Computed values

Q: What does GGA-PBE give for SnSi5C4Ge2 (P3m1) (-1% uniaxial strain along [1-100])?
A: The volume is 14 Å³ per atom.

Q: What does MACE-MPA-0 (machine-learned potential) give for Pb2SeTe (R-3m, no. 166)?
A: The volume is 33 Å³ per atom.

Task: estimate the PET-MAD-S 1.6 (machine-learned potential) result for V2ScN2I (P-6m2, no. 187).
Answer: volume 14 Å³ per atom

Task: estimate the SevenNet-l3i5 (machine-learned potential) result for Ni2CoFe (R-3m, no. 166) (-1.5% equibiaxial strain in (0001)).
Answer: volume 11 Å³ per atom

Task: estimate the GGA-PBEsol result for HfBa2O4 (I4/mmm, no. 139) (P = 8 GPa).
Answer: volume 16 Å³ per atom

Task: estimate the PET-OMat-S (machine-learned potential) result for CuNiCo (I4mm, no. 107) (+2% equibiaxial strain in (100)).
Answer: volume 11 Å³ per atom

Task: estimate the GGA-PBEsol result for SnLi4SiSb4 (Amm2, no. 38).
Answer: volume 23 Å³ per atom

Q: What does revPBE give for Al2In (I4/mmm, no. 139) (P = 4 GPa)?
A: The volume is 19 Å³ per atom.

Task: estimate the GGA-PBE result for manganese sulfide (MnS) (P63/mmc, no. 194) (P = 2 GPa).
Answer: volume 13 Å³ per atom
In experiments on MnS (F-43m) at ambient pressure, the volume is 21.95 Å³/atom (diffraction).

Task: estimate the r²SCAN result for CuBO2 (P21/c, no. 14).
Answer: volume 11 Å³ per atom

Q: What does GGA-PBE give for LuYMgO4 (I4mm, no. 107)?
A: The volume is 12 Å³ per atom.

Task: estimate the PW91 result for 3C-silicon carbide (P = 10 GPa).
Answer: volume 10 Å³ per atom
Measurements on SiC (F-43m) at ambient pressure find a volume of 10.35 Å³/atom (diffraction).

Q: What does GGA-PBE give for MoTaN2 (P-6m2, no. 187)?
A: The volume is 11 Å³ per atom.

Q: What does rigid-ion Morse (force field) give for Zr2GeSiO8 (I-4, no. 82)?
A: The volume is 10 Å³ per atom.

Q: What does GGA-PBE give for CaAl2HfO6 (R32) (at 10 GPa)?
A: The volume is 10 Å³ per atom.

Task: estimate the LDA result for GeSiAs2Cl2 (C2, no. 5) (+1.5% equibiaxial strain in (001)).
Answer: volume 27 Å³ per atom

Task: estimate the rigid-ion Morse (force field) result for Ti3SrBa2O9 (P4mm, no. 99) (+1% equibiaxial strain in (100)).
Answer: volume 13 Å³ per atom

Task: estimate the PET-MAD-S 1.6 (machine-learned potential) result for Al3InSb4 (Pmm2, no. 25).
Answer: volume 29 Å³ per atom

Task: estimate the r²SCAN result for BaSrZr2O6 (P4/mmm).
Answer: volume 15 Å³ per atom

Q: What does r²SCAN give for GaB2As2Sb (P3m1, no. 156)?
A: The volume is 18 Å³ per atom.

Task: estimate the PET-OMat-S (machine-learned potential) result for kesterite CZTS (+1.5% [001] uniaxial strain).
Answer: volume 20 Å³ per atom
Experimentally, unstrained Cu2ZnSnS4 (I-4) has a volume of 20.02 Å³/atom (293 K, diffraction).

Q: What does Tersoff (force field) give for zinc blende gallium nitride (F-43m, no. 216) (-1.5% [111] uniaxial strain)?
A: The volume is 11 Å³ per atom.
In experiments on unstrained GaN (P63mc), the volume is 11.52 Å³/atom (diffraction).

Task: estimate the GGA-PBE result for KNO3 phase IV (Pnma) (remark: doubtful: it relaxed to a cell whose proportions differ from the given one's by over 8%).
Answer: volume 17 Å³ per atom
Experimentally, it has a volume of 15.96 Å³/atom (298 K, diffraction).

Task: estimate the GGA-PBEsol result for fergusonite lanthanum niobate (-1% equibiaxial strain in (010)).
Answer: volume 13 Å³ per atom
Experimentally, unstrained LaNbO4 (C2/c) has a volume of 13.95 Å³/atom (diffraction).

Task: estimate the LDA result for NiCuAl2 (P4/mmm).
Answer: volume 12 Å³ per atom

Q: What does GGA-PBE give for ZrSiC2 (P63mc, no. 186)?
A: The volume is 13 Å³ per atom.

Task: estimate the GGA-PBEsol result for ScBi2FeO6 (R3) (at 20 GPa).
Answer: volume 11 Å³ per atom

Task: estimate the GGA-PBEsol result for Ca2SrF6 (I4/mmm, no. 139).
Answer: volume 14 Å³ per atom

Q: What does GGA-PBEsol give for chromium tantalate (CrTaO4) (I41md, no. 109) (ferromagnetic (001) planes stacked antiferromagnetically)?
A: The volume is 11 Å³ per atom.

Q: What does LDA give for h-BN (P63/mmc)?
A: The volume is 9 Å³ per atom.
As measured, BN (P63/mmc) has a volume of 9.04 Å³/atom (diffraction).

Q: What does GGA-PBEsol give for NiNd2O4 (Fmmm, no. 69) (P = 10 GPa)?
A: The volume is 12 Å³ per atom.
Experimentally, NiNd2O4 (Cmce) at ambient pressure has a volume of 13.05 Å³/atom (diffraction).

Q: What does GGA-PBEsol give for GeHf5N8 (Pm, no. 6)?
A: The volume is 15 Å³ per atom.